Calculated properties

Within B3LYP, AgCu₃O₂ [R3̄m, #166] is found to have a computed band gap of 2.2 eV.
GeO₃Pb [Cm, #8] ([100] axis strained uniaxially by +2%) was studied in DFT-PBEsol (remark: doubtful: the gap is so narrow that the bands may be crossed or inverted), where its computed band gap equals 0.1 eV. Experiment gives GeO3Pb (phase not stated) an optical gap of 3.94 eV (powder, nanostructure, flower-like microstructures of nanorods 100-300 nm wide, optical absorption edge).
Cd2SeTe [R3m] was studied in DFT-HSE06, where its computed band gap equals 0.9 eV.
Within B3PW91, LiZnAs [F-43m] (on the lattice of LiZnP) is found to have a computed band gap of 2.1 eV. In the lab, unstrained LiZnAs (F-43m) shows a band gap of 1.51 eV (300 K, optical absorption edge).
Sr3WO6 [R-3] was studied in DFT-PBEsol, where its computed band gap equals 3.3 eV.
Within DFT (LDA), Sc2AlN3 [Immm] is found to have a computed band gap of 0.4 eV.
Within DFT (LDA), Ba₂LaO₆Sb [R3̄, #148] (under biaxial strain of -2% in the (0001) plane) is found to have a computed band gap of 4.4 eV.
O₂SnZn [P4mm, #99] was studied in optB88-vdW, where its computed band gap equals 1.5 eV.
rutile SnO2 [P42/mnm] was studied in GW (G₀W₀@PBEsol), where its computed band gap equals 1.9 eV. In experiments on it, the band gap is 3.6 eV (n-type).
C₆MoSi₂Ti₃ [C2, #5] was studied in DFT-r2SCAN, where its computed band gap equals 0.0 eV.
Within DFT-PBEsol, Al₂CoLi [Fm3̄m, #225] is found to have a computed band gap of 0.0 eV.
Within GW (G₀W₀@PBE), ordered Ba₀.₅Sr₀.₅TiO₃ [Pm, #6] is found to have a computed band gap of 3.8 eV. Experimentally, Ba0.5Sr0.5TiO3 (alloy, Pm-3m) has a band gap of 3.46 eV (film, optical absorption edge).
Within DFT-r2SCAN, ordered Zr₀.₂₅Ti₀.₇₅O₂ [C222, #21] is found to have a computed band gap of 2.6 eV.
Within HSE06@PBE, ordered GaTe₀.₅Se₀.₅ [R3m, #160] is found to have a computed band gap of 0.7 eV. When GaTe0.5Se0.5 (alloy, monoclinic, C2/m) is measured, the band gap is 1.8 eV (nanostructure, photoluminescence).
Within PW91, Fe₂NiRu [R3̄m, #166] is found to have a computed band gap of 0.0 eV.
As₄Ru [P2₁/c, #14] (under biaxial strain of +2% in the (100) plane) was studied in DFT (LDA), where its computed band gap equals 0.0 eV.